Task: estimate the DFT (PBEsol) result for SiC (P42/mnm, no. 136) (remark: without LO-TO splitting).
Answer: highest optical phonon frequency at Γ 903 cm^-1
Measurements on SiC (3-layer polytype, F-43m) find a highest zone-centre phonon of 795 cm⁻¹ (Raman).

Q: What does rVV10 give for TiHf2Se4S2 (P-1, no. 2)?
A: The atomic volume is 23.8 Å³ per atom.

Q: What does PET-MAD-S 1.6 (machine-learned potential) give for Cu5Ag (P4/mmm, no. 123) (at 5 GPa) (remark: without LO-TO splitting)?
A: The highest optical phonon frequency at Γ is 257 cm^-1.

Task: estimate the PBEsol+SOC result for Ni2Cr (P63/mmc, no. 194) (remark: doubtful).
Answer: net spin moment 0.05 Bohr magnetons per atom

Task: estimate the DFT (r2SCAN) result for PtIrScZn (F-43m, no. 216).
Answer: ΔH_f -0.85 eV atom⁻¹

Q: What does hybrid DFT (HSE06) give for RuIr3 (I4/mmm)?
A: The calculated band gap E_g is 0.00 eV.

Q: What does DFT (PBEsol) give for Cd5PbSe6 (R3, no. 146) (remark: doubtful)?
A: The static k value is 11.6.

Task: estimate the hybrid DFT (HSE06) result for Hg2Cd3Te5 (I-4m2, no. 119).
Answer: calculated E_g (direct) 0.784 eV